Simulation summary

Ru2VGa (I4/mmm)
functional: DFT (r2SCAN)
average volume per atom: 13 Å³/atom

IrMgO₄ (I4₁md, No. 109)
functional: DFT (r2SCAN)
average volume per atom: 11 Å³/atom

B₂CaO₄ (Aea2, No. 41)
functional: hybrid DFT (HSE06)
calculated minimum vertical gap between the valence and conduction bands: 7.29 eV

Pa₂Ru₂Sn (P4/mbm, No. 127)
functional: DFT (r2SCAN)
calculated Eg: 0.0 eV

AgO₃Te (P2₁/m, No. 11)
functional: hybrid DFT (HSE06)
calculated Eg: 2.8 eV

CrGaLi₂O₄ (P2/c, No. 13), double counting: following, kelvin: 600
functional: PBEsol+DMFT at 600 K
percentage of magnetic-ion-derived states at the poorer edge of the DMFT gap Eg, reported as 0 if Eg is zero or set by a wide band: 79 %
DMFT lasting moment m averaged over the Cr sites: 2.9 μB

BaO₆Ru₂ (P3̄1m, No. 162)
functional: DFT (PBE)
largest atomic magnetic moment: 1.05 μB
magnetization: 0.00 T
energy of the lowest non-ferromagnetic order relative to the ferromagnetic state: -75 meV per magnetic atom

C₂LiO₆Sc (R3̄, No. 148)
functional: hybrid DFT (HSE06)
calculated Eg: 6.0 eV

SrTiO3 (R-3c)
functional: DFT (r2SCAN)
enthalpy of formation: -3.5 eV/atom
measured: SrTiO3 (Pm-3m): formation enthalpy -1671 kJ/mol (298 K, Kubaschewski's thermochemical tables)

CeCdF6 (P21/m)
functional: r²SCAN+U
average volume per atom: 13 Å³/atom

Cl₂RbTl (Fd3̄m, No. 227)
functional: DFT (r2SCAN)
calculated density: 4.31 g/cm3
formation energy with respect to competing phases: 5 meV/atom
cohesive energy per atom: 3.05 eV/atom

LiAgIn2S4 (Pc)
functional: hybrid DFT (HSE06)
calculated Eg: 2.4 eV

MnICl (C2/m)
functional: r²SCAN+U
enthalpy of formation: -1.2 eV/atom

Li2VIO7 (P1)
functional: r²SCAN+U
calculated density: 4.04 g/cm3
formation energy with respect to competing phases: 48 meV/atom

CuMoTi₂Zr₂ (P4/mmm, No. 123)
functional: PET-MAD, harmonic (on a structure that the potential relaxed and DFT didn't)
lowest zone-center optical phonon frequency (MLIP, imaginary shown as negative): 79 1/cm
highest Γ-point phonon frequency without LO-TO splitting (machine-learning potential): 269 1/cm
phonon ω_min over cell-doubling q (ML potential, < 0 if imaginary): 31 1/cm
largest imaginary phonon frequency from a machine-learning potential (given as negative, 0 if none): 0 1/cm
maximum phonon frequency (machine-learning potential): 269 1/cm
mean phonon frequency ⟨ω⟩ (MLIP): 151 1/cm

TiVMoB7 (R-3m)
functional: DFT (PBEsol)
mean linear thermal expansion coefficient at 300 K (full QHA, PBEsol): 5.3 ppm/K
PBEsol percentage of the other modes' thermal expansion cancelled at 300 K by phonons that stiffen on expansion: 0.0 %

HfIrAl (P-62m)
functional: DFT (r2SCAN)
calculated Eg: 0.0 eV

Ba₂HgO₆W (C2, No. 5)
functional: HSEsol
calculated Eg: 4.7 eV

AsCoSc (Pnma, No. 62)
functional: DFT (PBE)
enthalpy of formation: -0.9 eV/atom

NaFeS2 (Cm)
functional: hybrid DFT (HSE06)
calculated minimum vertical gap between the valence and conduction bands: 2.02 eV

B₂CoCr₃ (Fmm2, No. 42)
functional: DFT (r2SCAN)
largest atomic magnetic moment: 0.75 μB
magnetization: 0.00 T
absolute value of the spin polarization at EF: 0.0 %
energy of the lowest non-ferromagnetic order relative to the ferromagnetic state: -2 meV per magnetic atom

Sr2Au3Cd (Cm)
functional: DFT (r2SCAN)
calculated density: 9.55 g/cm3
formation energy with respect to competing phases: 13 meV/atom
cohesive energy per atom: 3.20 eV/atom
density of states at the Fermi energy: 0.44 per eV per atom

ISSc (Pmmn, No. 59)
functional: r²SCAN+D4
calculated density: 3.77 g/cm3

Ni₄O₈Rb (P2₁/m, No. 11)
functional: r²SCAN+rVV10
average volume per atom: 11 Å³/atom

FeHO₂ (Pna2₁, No. 33)
functional: DFT (r2SCAN)
calculated minimum vertical gap between the valence and conduction bands: 1.50 eV

Ba3Mg4Cd2Sb6 (P-3m1)
functional: DFT (PBE)
enthalpy of formation: -0.7 eV/atom

Ag₁₅Gd₄In₅ (Cm, No. 8)
functional: DFT (r2SCAN)
enthalpy of formation: -0.2 eV/atom

CrCsI₃ (Pbcn, No. 60)
functional: r²SCAN+rVV10
enthalpy of formation: -1.1 eV/atom

CrLa₂N₆Re (Fm3̄m, No. 225), spin polarisation off
functional: DFT (r2SCAN)
calculated Eg: 0.0 eV

InPbTi₆ (P4/mmm, No. 123)
functional: DFT (r2SCAN)
bulk modulus K: 105 GPa

Br₄KTl₃ (Pm3̄m, No. 221)
functional: r²SCAN+rVV10
average volume per atom: 36 Å³/atom

La2MnO2Se2 (Ibam)
functional: DFT (r2SCAN)
average volume per atom: 21 Å³/atom